DFT results

Formula & Space group & Case & Method & Remark & Calculated VBM–CBM gap [eV] & expt. \\
\hline
Ge₂SiC & Pmm2 & +1% [010] uniaxial strain & RPBE & - & 0.00 & - \\
ordered W₀.₅Mo₀.₅Se₂ & P-6m2 & - & GW (G0W0@PBE) & - & 1.21 & W0.5Mo0.5Se2 (monolayer, P63/mmc): optical gap = 1.57 eV (monolayer, 300 K, photoluminescence) \\
WMo₂Ni₂ & C2/m & - & revPBE & - & 0.00 & - \\
RbGaH₄ & I-4m2 & shear strain of +4.5% between the [001] and [110] directions & r²SCAN & - & 4.37 & - \\
SnGe₂Se₃ & C2/m & - & PBE & doubtful: the gap is so narrow that the bands may be crossed or inverted & 0.02 & - \\
IrO₂ & - & two-dimensional (2D) nanosheet & vdW-DF & - & 0.00 & - \\
SnZrO₃ & Pm-3m & - & WC & - & 1.69 & - \\
VSnS₄ & C2/m & - & r²SCAN & - & 0.00 & - \\
ordered Ba₀.₅Sr₀.₅TiO₃ & P4mm & - & PBE & - & 1.85 & Ba0.5Sr0.5TiO3 (alloy, Pm-3m): optical gap = 3.96 eV (film) \\
HfZr2O6 & C2 & +2.4% uniaxial strain along [100], other dimensions held & PBE & - & 4.54 & - \\
NaLiS2 & P-6m2 & - & HSE03 & - & 2.01 & - \\
TiWMo₂Se₆Te₂ & Cm & ε_biax = -1% in the (100) plane & PBE+D3(BJ) & - & 0.00 & - \\
SnSSe & P63mc & +1.5% biaxial strain in the (0001) plane & LDA & - & 0.35 & SnSSe (alloy, P-3m1): band gap = 1.59 eV (nanostructure, diffuse reflectance) \\
LaYSc₂O₆ & Cm & - & LDA & - & 3.15 & - \\
MgZn2O3 & Cm & - & HSE06@PBE & - & 3.15 & MgZn2O3 (alloy, P63mc): band gap = 3.99 eV (film, optical transmission) \\
ZrTi₂MoN₄ & R3m & shear strain of +2.25% between the [0001] and [1-100] directions & PBE & - & 0.00 & - \\
ZrCoBi & F-43m & +4.5% biaxial strain in the (110) plane, other dimensions held & r²SCAN & - & 0.92 & - \\
Y₂GeSiO₇ & Cm & - & WC & - & 4.47 & - \\
BaPbHf2O6 & P4/mmm & - & SCAN & - & 3.82 & - \\
CaF2-type PtGa₂ & - & - & WC & - & 0.00 & band gap = 0 eV (CaF2 type, a metal, no gap) \\
ordered InP₀.₅As₀.₂₅Sb₀.₂₅ & Cm & - & HSEsol & doubtful: the step to a band edge, which was taken from another method's bands, may not hold here & 0.00 & - \\
tausonite (SrTiO₃) & - & relaxed from Pm-3m & HSE06 & - & 3.34 & band gap = 3.3 eV (cubic perovskite, indirect, approximate) \\
TiSnSe₄ & - & two-dimensional (2D) nanosheet, biaxial in-plane strain ε = +2.4% & PBE & - & 0.00 & - \\
ordered MoS₁.₅Te₀.₅ & - & two-dimensional (2D) nanosheet, biaxial in-plane strain ε = -3% & HSE06@PBE & - & 1.70 & - \\
ordered Sb₂Te₀.₇₅Se₂.₂₅ & Pm & - & HSE06 & - & 0.86 & - \\
ordered Ge₀.₅Si₀.₅S₂ & P-4m2 & - & HSEsol & - & 2.38 & - \\
L12 MgAg₃ & - & +1.5% (001) biaxial strain, out-of-plane dimension fixed & LDA & - & 0.00 & - \\
Mg3Si2GeN6 & P31m & - & HSE06 & - & 2.28 & - \\
AgYF₂I₂ & R3m & - & PBE+D3(BJ) & - & 0.99 & - \\
Hf₃Ni₄ & R-3 & - & r²SCAN & - & 0.00 & - \\
Ni4Pt2Si3 & Amm2 & +1% uniaxial strain along [010] & r²SCAN & - & 0.00 & - \\
CsPbBr₃ & Amm2 & +1.2% [010] uniaxial strain & r²SCAN+rVV10 & - & 2.13 & - \\